r2SCAN meta-GGA gives KZr<sub>3</sub>O<sub>2</sub>N<sub>2</sub> [P-3m1, #164] a volume of 13 Å3/atom.
r2SCAN meta-GGA predicts that KRh<sub>2</sub>O<sub>4</sub> [Pmmn, #59] has a volume of 14 Å3/atom.
r2SCAN meta-GGA predicts that ordered GaSb<sub>0.125</sub>As<sub>0.875</sub> [P-42m, #111] has a volume of 23 Å3/atom.
r2SCAN meta-GGA predicts that Hf<sub>15</sub>WO<sub>32</sub> [P1, #1] has a volume of 11 Å3/atom.
r2SCAN meta-GGA gives Bi<sub>3</sub>Nb<sub>8</sub>N<sub>6</sub> [P-3, #147] a volume of 16 Å3/atom.
rev-vdW-DF2 gives SiOS [Pnma, #62] a volume of 18 Å3/atom.
r2SCAN meta-GGA predicts that Hf<sub>4</sub>Ru<sub>7</sub>As<sub>6</sub> [Im-3m, #229] has a volume of 16 Å3/atom.
HSE06 hybrid DFT gives SrCa(SO<sub>4</sub>)<sub>2</sub> [Pmmn, #59] a volume of 14 Å3/atom.
r2SCAN meta-GGA predicts that CaMg<sub>7</sub>Si<sub>8</sub>As<sub>16</sub> [P1, #1] has a volume of 24 Å3/atom.
r2SCAN+rVV10 predicts that CsK3Sn2Cl8 [P1] has a volume of 30 Å3/atom.
HSE06+D3 gives Cs2SnTe3 [C2/m] a volume of 44 Å3/atom.
HSE06 hybrid DFT predicts that CaPuO4 [C2/m] has a volume of 12 Å3/atom.
r2SCAN+rVV10 gives MgTe [P63/mmc] a volume of 26 Å3/atom. As measured, MgTe (P63mc) has a volume of 33.00 Å³/atom (diffraction).
r2SCAN meta-GGA gives CsC<sub>6</sub> [P6/mmm, #191] a volume of 14 Å3/atom.
r2SCAN meta-GGA predicts that NiPt3Al4 [R3] has a volume of 14 Å3/atom.
r2SCAN+D4 predicts that LuSeCl [Pmmn, #59] has a volume of 27 Å3/atom.
r2SCAN+rVV10 predicts that Cs<sub>2</sub>Cu<sub>3</sub>Au<sub>3</sub>S<sub>4</sub> [P-3m1, #164] has a volume of 27 Å3/atom.
r2SCAN meta-GGA gives CaTa2O6 [Pbcn] a volume of 13 Å3/atom. As measured, CaTa2O6 (Pnma) has a volume of 12.41 Å³/atom (diffraction).